First-principles data

DFT-PBE gives Si5C3 [P-43m] (+1.5% biaxial strain parallel to (001)) a density of 2.821 g/cm³, a mean distance to the nearest neighbour of 2.011 Å, a shortest distance from C to its first shell of neighbours of 1.982 Å, a longest distance from C to its first shell of neighbours of 1.988 Å and a strain normal to the (001) plane of -1.075 %.
DFT-PBEsol gives CdZnTiSe4 [I-4] a formation energy of -0.67 eV/atom.
In experiments on unstrained SrTiO3 (cubic perovskite, Pm-3m), the highest zone-centre phonon is 544 cm⁻¹ (single crystal, 300 K, infrared ellipsometry). DFT-PBEsol gives cubic SrTiO3 (+1.5% biaxial strain parallel to (001)) (remark: without LO-TO splitting) a highest zone-center phonon frequency of 535 cm-1.
DFT-PBEsol gives AgCd2AlS4 [Pmn21] (+3% biaxial strain parallel to (001)) an energy relative to the unstrained cell of 12.14 meV/atom and a mean in-plane stress, positive in tension of 2.923 GPa.
PET-OMat-S (machine-learned potential) predicts that HfZrTi2Si8 [Amm2] (+2% biaxial strain parallel to (001)) has an energy relative to the unstrained cell of 10.39 meV/atom and a mean in-plane stress, positive in tension of 5.232 GPa.
optB88-vdW predicts that beta-Bi2Pd (-3.6% [110] uniaxial strain) has a density of states within about 0.2 eV of the Fermi level of 0.429 states/eV per atom, a mean Fermi velocity of 8.371 10⁵ m/s and a uniaxial stress, positive in tension of -1.633 GPa.
r²SCAN+rVV10 gives Hf5S6Se2Te2 [Cm] a calculated band gap of 0.00 eV.
PBE+D3(BJ) predicts that HfV4S5Se5 [P3m1] (external pressure of 1 GPa) has a lattice constant a of 3.324 Å, a lattice constant c of 28.32 Å, a density of 5.744 g/cm³, a mean distance to the nearest neighbour of 2.436 Å, a shortest distance from S to its first shell of neighbours of 2.352 Å and a longest distance from S to its first shell of neighbours of 2.373 Å.